First-principles data

compound & space group & system & theory & remark & result & experiment \\
\hline
Ru3Co & Imm2 & (100) surface, 8.0 Å film & DFT (PBEsol) & - & mean distance to the nearest neighbour 2.476 Å; distance between the film's outermost nuclei 6.473 Å; shortest distance between two atoms 2.438 Å & - \\
tetragonal LaFeSi & No. 129 & (100) slab, 12.1 Å film & DFT (PBEsol) & doubtful & work function 3.23 eV & LaFeSi (P4/nmm): work function 3.2 eV (powder) \\
rhombohedral ordered Zr$_{0.5}$Ti$_{0.5}$C & No. 166 & - & DFT (PBEsol) & - & formation energy -0.87 eV/atom & - \\
In5P2As3 & R3m & (11-20) surface, 8.6 Å film & rVV10 & - & ionization energy 5.11 eV & - \\
hexagonal indium monobismuthide & No. 194 & (11$\bar{2}$0) slab, 4.3 Å film & DFT (PBE) & - & surface energy 0.21 J/m2 & - \\
monoclinic Mg$_2$BeCd$_2$Te$_5$ & No. 8 & - & DFT (PBEsol) & - & computed widest gap near the Fermi level 1.332 eV; computed gap between filled and empty levels 1.332 eV & - \\
Ga3V3N8 & Pm & Si substituting for N (site 3 of 8), 1 in 16 & DFT-LDA & - & net spin moment of the cell 3 μB; largest spin moment on one atom 1.101 μB & - \\
rhombohedral BiSb$_7$Te$_{12}$ & No. 160 & atomically thin sheet, 1 layer & PBE+D3(BJ) & - & ionization energy 4.94 eV & - \\
trigonal ordered In$_{0.5}$Ga$_{0.5}$P & No. 156 & (11$\bar{2}$0) slab, 6.0 Å film & hybrid DFT (HSE06) & - & computed smallest direct gap 2.111 eV & bulk In0.5Ga0.5P (alloy, F-43m): band gap 1.9 eV (295 K) \\
trigonal Pb$_3$S$_2$Se & No. 164 & (11$\bar{2}$0) slab, 8.6 Å film & DFT (PBEsol) & doubtful: it includes the strain energy of another functional's geometry & surface energy 0.41 J/m2 & - \\
face-centered cubic cobalt metal & - & (110) slab, 7.5 Å film & DFT (PBE) & - & density of states within about 0.2 eV of the Fermi level 1.131 states/eV per atom; spin polarisation near the Fermi level -73.89 %; largest spin moment on one atom 1.835 μB & - \\
trigonal Hf$_3$Se$_5$S & No. 157 & - & PET-OMat-S+D3(BJ) (machine-learned potential) & - & shear modulus (Hill average) 28.35 GPa; Young's modulus (Hill average) 68.69 GPa; highest zone-centre vibration of the computed cell 289.2 cm⁻¹; energy of mixing from HfSe2 and HfS2 in the P-3m1 structure 1.621 meV/atom; Poisson's ratio (Hill average) 0.211 & - \\